DFT results

1. Ge2 N2 O1 in Cmc21, (010) surface, 11.6 Å thick film: PBE ionization potential 6.6 eV
2. In1 N3 Sc2 in Immm, (001) surface, 14.4 Å thick film: PBEsol E_surf 2.8 J m-2
3. rutile germanium(IV) oxide, neutral Ge vacancy (V_Ge), in the germanium-rich limit, using a cell of 24 atoms: LDA (remark: doubtful: it includes the strain energy of another functional's geometry) defect formation energy 12.4 eV
4. B20 MnSi in P213, (001) surface, 9.0 Å film: PBEsol average nearest-neighbour interatomic distance 2.310 angstrom, slab thickness between the outermost nuclei 7.542 angstrom, separation of the closest pair of atoms 2.273 angstrom
5. Ba2 O6 Ti1 Zr1 in Fm-3m, neutral O vacancy (V_O), 30-atom host supercell: PBE (remark: doubtful: the moment doesn't fit the electron count, so bands are partly filled on this k-mesh) total spin magnetic moment of the cell 1.262 μ_B, largest atomic spin magnetic moment 0.253 μ_B
6. Al2 As3 Ga2 Sb1 in R3m, (11-20) surface, 6.1 Å thick film: PET-MAD-S 1.6 (machine-learned potential) E_surf 0.7 J m-2
7. akimotoite (MgSiO3) in R-3, (0001) surface, 9.2 Å film: r2SCAN ionization potential 5.4 eV
8. WS2 (tungsten(IV) sulfide) in P63/mmc, 2D form, 1-layer-thick film: rev-vdW-DF2 ionization potential 5.9 eV [experiment: WS2 (R3m): ionisation energy 5.74 eV (film, 1 layer)]
9. ordered In0.75Ga0.25Sb in P3m1: PBEsol a-axis lattice constant 4.527 angstrom, unit-cell parameter c 14.93 angstrom
10. Ge1 Si1 Ti1 in Fdd2, (110) surface, 8.5 Å thick film: LDA work function φ 4.5 eV
11. Cd1 Na2 S4 Sn1 in I-42m: HSE06@PBE theoretical E_gap 2.9 eV
12. Al1 B1 N2, 2D form: LDA mean in-plane stiffness (2D Young's modulus) 151.1 N/m